Formula  Symmetry  System  Theory  Remark  Result  observed
Cu2ZnSnS4  I-4  +1.2% (001) biaxial strain  PET-OMAD-S (machine-learned potential)  -  average volume per atom 20 Å3/atom  unstrained Cu2ZnSnS4 (I-4): volume = 20.02 Å³/atom (293 K, diffraction)
Sn5Ge2Pb3  Imm2  -  optB88-vdW  doubtful: it includes the strain energy of another functional's geometry  formation enthalpy 0.1 eV per atom  -
LiGeNO  Pmmn  -  PBEsol  -  static relative permittivity 22  -
MgIn2SiO6  R-3  -  r²SCAN+D3(BJ)  -  static relative permittivity 23  -
CoPb2I6  C2/m  -  r²SCAN  doubtful: it includes the strain energy of another functional's geometry  formation enthalpy -0.7 eV per atom  -
LiTaN2  I-42d  -  PBEsol  -  second-order elastic constant C33 151.6 GPa; second-order elastic constant C44 59.48 GPa; ν_VRH 0.267; polycrystalline longitudinal elastic wave velocity vl 4.445 km s⁻¹; transverse sound velocity vt of the polycrystalline aggregate 2.505 km s⁻¹; Debye temperature from elastic wave velocities 353.6 K  -
Cs2Mg2PSb  P4mm  -  TPSS  -  formation enthalpy -0.6 eV per atom  -
Na2BaSrP2  P-4m2  -  r²SCAN+D3(BJ)  without LO-TO splitting  highest optical phonon frequency at Γ 233 cm-1  -
BaCuZnGa2  I-4m2  -  PBEsol  -  c-axis resistivity–mean free path product 14.31 10⁻¹⁶ Ω m²  -
ZnPtAs  F-43m  -  N12  without LO-TO splitting  highest optical phonon frequency at Γ 167 cm-1  -
CaRhGa3  I4mm  -  r²SCAN  -  electron-phonon resistivity at 300 K 29 μΩ-cm  -
LiAgGa2Te4  I-4  -  LDA  -  average volume per atom 28 Å3/atom  -
MnPt5  P4/mmm  -  HSE06  not the ground state  average volume per atom 15 Å3/atom  -
MgLaAg2Zn2  P-3m1  -  PBEsol  without LO-TO splitting  highest optical phonon frequency at Γ 211 cm-1  -
Mg3CdHg2S6  C2/m  -  HSE06  without LO-TO splitting  highest optical phonon frequency at Γ 406 cm-1  -
Y4ZnGe3  P4/mmm  -  PBEsol  -  density of electronic states g(E) within roughly 0.2 eV on either side of the Fermi level 0.750 states/eV per atom; Hill-averaged shear modulus GH 26.64 GPa; Young's modulus (Voigt–Reuss–Hill average) 71.31 GPa; second-order elastic constant C11 106.6 GPa; second-order elastic constant C12 42.94 GPa; second-order elastic constant C13 64.19 GPa  -
In2SnS5  P1  -  LDA  -  average volume per atom 27 Å3/atom  -
K2TeO4  I-42m  -  SevenNet-0+D3(BJ) (machine-learned potential)  -  Hill-averaged shear modulus GH 3.31 GPa; Young's modulus (Voigt–Reuss–Hill average) 9.39 GPa; second-order elastic constant C11 28.95 GPa; second-order elastic constant C12 17.83 GPa; second-order elastic constant C13 16.49 GPa; second-order elastic constant C33 19.32 GPa  -
Zr2Co2Ag  Immm  -  HSEsol  -  theoretical bandgap 0.0 eV  -
AuGeAs2  C2/m  (010) biaxial strain, ε∥ = +1.5%, ε⊥ = 0  r²SCAN  without LO-TO splitting  highest optical phonon frequency at Γ 255 cm-1  -
Zn2SeTe  P3m1  -  PET-OMAD-S (machine-learned potential)  -  bulk modulus 55 GPa  -
Ga3Al3Sb5As  P3m1  -  WC  doubtful: it includes the strain energy of another functional's geometry  formation enthalpy -0.2 eV per atom  -
La4AsTe3  Cmmm  -  vdW-DF-C09  doubtful: it includes the strain energy of another functional's geometry  formation enthalpy -1.6 eV per atom  -
La3Y3InGa2Ge3  C2  -3% (001) biaxial strain  r²SCAN  -  d_max from Ge to its first coordination shell 2.719 angstrom; strain along the (001) plane normal 1.761 %  -